DFT results

When BaSrTi$_{2}$O$_{6}$ (BST50) (P4/mmm) (+3% biaxial strain in the (001) plane) is calculated with DFT (PBE), the electron effective mass is 0.63 mₑ.
We ran DFT (PBE) on Ni$_{3}$Cu$_{5}$ (P2/m) and found that its cell length a is 4.392 Å, its unit cell dimension b is 2.529 Å, its unit-cell edge length c is 8.406 Å, its crystal density is 8.917 g cm⁻³, its mean nearest-neighbour distance is 2.518 Å and its interaxial angle β in the conventional cell is 100.0 deg.
We ran PBE+U on Li$_{3}$AgV$_{2}$F$_{12}$ (P1) and found that its cell length a is 5.152 Å, its unit cell dimension b is 5.171 Å and its unit-cell edge length c is 9.708 Å.
When WC-type niobium mononitride is calculated with PET-MAD-S 1.6 (machine-learned potential), the energy relative to the rock-salt phase is -237.8 meV/atom.
When W$_{3}$MoGeSi$_{7}$ (Imm2) is calculated with DFT (r2SCAN), the calculated energy gap is 0.00 eV.
When Ta2Nb2CN3 (P4/mmm) (at 6 GPa) is calculated with DFT (r2SCAN), the V/N is 10.6 Å³ per atom.
We ran DFT (PBE) on Ta$_{2}$Co (I4/mcm) and found that its V/N is 15.6 Å³ per atom. When it is measured, the volume is 15.49 Å³/atom (diffraction).
When NaBaTiNbO$_{6}$ (F$\bar{4}$3m) is calculated with DFT (r2SCAN), the V/N is 12.5 Å³ per atom.
When double perovskite MgBa$_{2}$TeO$_{6}$ (on the lattice of MgPb2TeO6) is calculated with DFT (PBE), the calculated E$_{g}$ (direct) is 2.177 eV.
We ran DFT (LDA) on Ir2NiCuAl4 (Cmmm) (+2.4% uniaxial strain along [010], other dimensions held) and found that its density of states within about 0.2 eV of the Fermi energy is 0.316 states/eV per atom, its E$_{strain}$ is 5.834 meV/atom and its uniaxial tensile stress (negative in compression) is 5.435 GPa.
We ran DFT (PBE) on Pb3Zr2O7 (I4/mmm) and found that its hole effective mass (harmonic mean over directions) is 0.552 mₑ.
When NiZnO2 (Cm) is calculated with DFT (PBEsol) (remark: not the ground state), the density of states within about 0.4 eV of the Fermi energy is 0.664 states/eV per atom and the largest local spin magnetic moment μ$_{spin}$ is 1.227 μ_B.